Computed values

Ag2In [C2/c] by HISS → volume 19.1 Å³ per atom
SnGeSe4 [C2/m], -0.75% biaxial strain in the (100) plane by PET-OMAD-S+D3(BJ) (machine-learned potential) (remark: doubtful: it relaxed to a cell whose proportions differ from the given one's by over 8%) → volume 21.9 Å³ per atom
AgRuSr$_{2}$N [P4/mmm, #123] by HSE → bulk modulus 68 GPa
AlZnPSe [R3m, #160] by HSE (remark: without LO-TO splitting) → highest zone-center phonon frequency 438 cm⁻¹
Al$_{2}$Ga$_{5}$PAs$_{6}$ [R3m, #160] by GFN1-xTB (tight binding) → volume 23.1 Å³ per atom
Mo2STe3 [P-3m1], -3% biaxial strain in the (0001) plane by r2SCAN+rVV10 → volume 22.6 Å³ per atom
TaKO$_{3}$ [R$\bar{3}$, #148] by MACE-MPA-0 (machine-learned potential) → lowest optical phonon at the zone centre (negative if imaginary) 92.23 cm⁻¹
Au$_{2}$NiFeLa$_{3}$ [Cm, #8] by AM05 (remark: not the ground state) → density of states within about 0.4 eV of the Fermi level 0.939 states/eV per atom, spin polarisation near the Fermi level -26.16 %, largest spin moment on one atom 1.925 μB
anatase TiO$_{2}$ [I4$_{1}$/amd, #141] by GGA-PBEsol → lowest optical phonon at the zone centre (negative if imaginary) 134.2 cm⁻¹, mean lattice thermal conductivity at 300 K 9.594 W/(m K), lattice thermal conductivity across the c axis at 300 K 11.36 W/(m K), mean lattice thermal conductivity at 300 K with a single isotope of each element 9.625 W/(m K) [experiment: TiO2 (I41/amd): thermal conductivity = 13.9 W/(m K) (film, 345 nm, in the basal plane, 295 K, beam-offset time-domain thermoreflectance); TiO2 (anatase, I41/amd): thermal conductivity = 5.7 W/(m K) (300 nm polycrystalline sputtered film, through-thickness, electrical conductivity below 3 S/m, pulsed light heating thermoreflectance)]
ZnVNb$_{6}$ [I4/mmm, #139] by r2SCAN+SOC → volume 17.1 Å³ per atom
Al$_{2}$Ni$_{3}$Co [P2/m, #10] by HSE → net magnetic moment 0.56 μB per atom
TaZrScO$_{6}$ [P4$_{2}$nm, #102], +2.4% biaxial strain in the (001) plane by HSE → computed band gap 4.87 eV
VCrPt4 [Pmmm], +1.5% uniaxial strain along [010] by AM05 → density of states within about 0.2 eV of the Fermi level 0.856 states/eV per atom, spin polarisation near the Fermi level 14.40 %, largest spin moment on one atom 1.612 μB
ZrOsGe [P-62m] by r²SCAN → formation energy -0.69 eV per atom
Ruddlesden–Popper Ti$_{3}$Sr$_{4}$O$_{10}$, +0.5% biaxial strain in the (001) plane by r²SCAN → computed band gap 2.25 eV [experiment: Ti3Sr4O10 (I4/mmm): band gap = 3.39 eV (film, 49.3 nm, in the basal plane, ellipsometry and reflectivity)]
Pd3Ag [C2/m] by LDA → density of states within about 0.4 eV of the Fermi level 1.351 states/eV per atom
ZnCuSb2 [Amm2] by MS-PBEl → density of states within about 0.2 eV of the Fermi level 0.312 states/eV per atom, mean Fermi velocity 10.18 10⁵ m/s
LaNiAl4Ge2 [R-3m] by HSE → volume 19.5 Å³ per atom
pyrochlore-type In$_{2}$Si$_{2}$O$_{7}$ by GGA-PBEsol → mean electronic relative permittivity 4.289, long-wavelength refractive index (mean over directions) 2.071, birefringence (extraordinary less ordinary index) 0.000
AuKI$_{2}$ [P6$_{3}$/mmc, #194] by AM05 (remark: without LO-TO splitting) → highest zone-center phonon frequency 210 cm⁻¹
Pb$_{2}$SiGe$_{3}$ [P3m1, #156] by HSE → bulk modulus 52 GPa
Ga$_{2}$AsSb [P3m1, #156], +1.2% uniaxial strain along [11-20] by MACE-MPA-0 (machine-learned potential) → volume 27.0 Å³ per atom
Ni$_{2}$ZrGe [P6$_{3}$/mmc, #194] by GGA-PBEsol → resistivity at 300 K 32.0 μΩ cm
AlB$_{3}$As$_{2}$P$_{2}$ [Fmm2, #42] by HSE → density 3.848 g/cm³, mean distance to the nearest neighbour 2.061 Å, lattice constant a 6.899 Å, lattice constant b 6.959 Å, lattice constant c 9.749 Å, mean distance from B to its 4 nearest neighbours 2.062 Å